formula & symmetry & case & theory & remark & result & lab value \\
\hline
ordered Mg0.6Zn0.4O & R-3m & -1.5% strain applied along the [0001] axis & GGA-PBE & - & calculated band-gap energy 2.31 eV & - \\
selenium (Se) & C2/m & under an applied pressure of 4.5 GPa & r²SCAN & - & calculated band-gap energy 0.00 eV & Se (hexagonal selenium, P3121) at ambient pressure: band gap 1.8 eV (quoted experimental value) \\
CuAlNF & P3m1 & - & PET-MAD-S 1.6 (machine-learned potential) & without LO-TO splitting & maximum zone-center phonon frequency (no LO-TO splitting) 780 1/cm & - \\
ordered Hf0.5Zr0.25Ti0.25N & Cm & - & PET-OMAD-S (machine-learned potential) & - & Hill shear modulus 143.3 GPa; Young's modulus (Voigt–Reuss–Hill average) 358.3 GPa; ν_VRH 0.250; longitudinal sound speed in the polycrystalline material 6.427 km s⁻¹; polycrystalline transverse sound velocity 3.708 km s⁻¹; Debye temperature ΘD from the average sound velocity 551.2 K & - \\
mercury telluride (HgTe) & Fm-3m & at the lattice parameters of PbTe & GGA-PBEsol & - & average nearest-neighbor distance 3.223 Å; average nearest-neighbor distance at the 6-coordinate Hg site 3.223 Å & - \\
Y2In3N5 & Immm & - & GGA-PBE & doubtful: the gap is so narrow that the bands may be crossed or inverted & calculated band-gap energy 0.08 eV & - \\
GaSb3SeTe5 & Imm2 & - & CHGNet 0.3.0 (machine-learned potential) & - & volume 31.1 Å3/atom & - \\
K2Sr8Si3S5 & Fmm2 & at 1 GPa & GGA-PBE & - & calculated band-gap energy 0.00 eV & - \\
TaMoS4 & P-6m2 & biaxially strained by -2% in the (0001) plane & optB88-vdW & - & mean density of states in a window of roughly ±0.2 eV centred on EF 0.391 states/eV per atom & - \\
TaMoSe2Te2 & P3m1 & - & optB88-vdW & - & calculated band-gap energy 0.00 eV & - \\
molybdenum monocarbide (MoC) & P6_3/mmc & at the lattice parameters of MoN & revTPSS & - & mean density of states in a window of roughly ±0.2 eV centred on EF 0.327 states/eV per atom & - \\
indium antimonide-I & - & +0.5% strain applied along the [111] axis & r2SCAN+rVV10 & - & volume 34.9 Å3/atom & unstrained InSb (F-43m): volume 33.98 Å³/atom (diffraction) \\
Li3MnNi4O8 & C2/m & - & r²SCAN & - & net magnetization 0.00 μ_B/atom & - \\
Na2Mn2AsP & P4mm & - & GGA-PBEsol & not the ground state & theoretical density 4.301 g/cm³; average nearest-neighbor distance 2.502 Å; unit cell dimension a 3.750 Å; c lattice constant 7.185 Å; average nearest-neighbor distance at the 4-coordinate P site 2.277 Å & - \\
ordered In0.5Al0.5N & P3m1 & - & GGA-PBE & - & volume 13.2 Å3/atom & - \\
cubic SrF2 & Fm-3m & - & PET-OMat-S (machine-learned potential) & - & volume 16.8 Å3/atom & volume 15.54 Å³/atom (diffraction) \\
Be5Fe2Al4 & C2/m & -1.2% biaxial strain in the (001) plane & GGA-PBE & - & volume 11.1 Å3/atom & - \\
HfTiTaN3 & P-3m1 & P-3m1 atomic arrangement with 33% mixed pairs & LDA & - & formation energy -1.84 eV per atom & - \\
Pb2TiZrO6 & I4mm & - & GGA-PBEsol & - & formation energy -2.49 eV per atom & - \\
hafnium diselenide (HfSe2) & - & sheet & CHGNet 0.3.0 (machine-learned potential) & - & mean 2D Young's modulus 22.34 N/m & - \\
ordered SnS0.5Se1.5 & P3m1 & under an applied pressure of 6 GPa & SevenNet-0+D3(BJ) (machine-learned potential) & - & volume 21.8 Å3/atom & - \\
Ga3Al2BN6 & P3m1 & - & r²SCAN & - & theoretical density 4.849 g/cm³; average nearest-neighbor distance 1.825 Å; unit cell dimension a 3.072 Å; c lattice constant 15.00 Å; average nearest-neighbor distance at the 4-coordinate Ga site 1.918 Å & - \\
1T-SnSe2 & P-3m1 & +2.4% biaxial strain in the (0001) plane, other dimensions held & PBE0 & - & calculated Eg (direct) 1.647 eV & unstrained SnSe2 (CdI2 type, P-3m1): smallest direct gap 1.62 eV (single crystal, 300 K, forbidden direct transitions, optical absorption edge) \\
boron phosphide (BP) & P-6m2 & - & rev-vdW-DF2 & - & bulk modulus B0 71 GPa & BP (diamond-like, F-43m): bulk modulus 174 GPa \\
MnFePt2Ni4 & C2/m & +0.75% strain applied along the [001] axis & GGA-PBEsol & - & mean density of states in a window of roughly ±0.2 eV centred on EF 0.736 states/eV per atom; spin polarisation near the Fermi level -39.24 %; largest atomic spin magnetic moment 3.403 μB & - \\
ordered Sc0.75Al0.25N & C2/m & - & LDA & doubtful: the gap is so narrow that the bands may be inverted & hole eff. mass (directional harmonic avg.) 0.397 m0 & - \\
Co5Cu3 & P-6m2 & -1.2% biaxial strain in the (0001) plane & GGA-PBE & - & unit cell dimension a 2.485 Å; c lattice constant 16.70 Å; theoretical density 9.025 g/cm³; average nearest-neighbor distance 2.474 Å; minimum distance from Cu to its nearest neighbors 2.485 Å; longest Cu–neighbour distance in the first coordination sphere 2.597 Å & - \\
Sc2AlN3 & Immm & at the lattice parameters of Sc2GaN3 & GGA-PBE & - & hole eff. mass (directional harmonic avg.) 0.406 m0 & - \\
TaW3 & Pm-3n & -2% biaxial strain in the (110) plane & GGA-PBEsol & - & volume 16.1 Å3/atom & - \\
ordered In0.5Al0.5YN2 & P-4m2 & +0.5% strain applied along the [100] axis & SevenNet-l3i5+D3(BJ) (machine-learned potential) & - & E_strain 0.090 meV atom⁻¹; uniaxial stress (+ tensile, − compressive) 0.371 GPa & - \\
ordered SnS1.25Se0.75 & R3m & - & PET-OMAD-S (machine-learned potential) & - & Hill shear modulus 25.87 GPa; Young's modulus (Voigt–Reuss–Hill average) 63.29 GPa; C11 79.99 GPa; C12 22.53 GPa; C13 15.39 GPa; C33 76.92 GPa & - \\
FeAg & P4/mmm & - & EAM (force field) & - & bulk modulus B0 134 GPa & - \\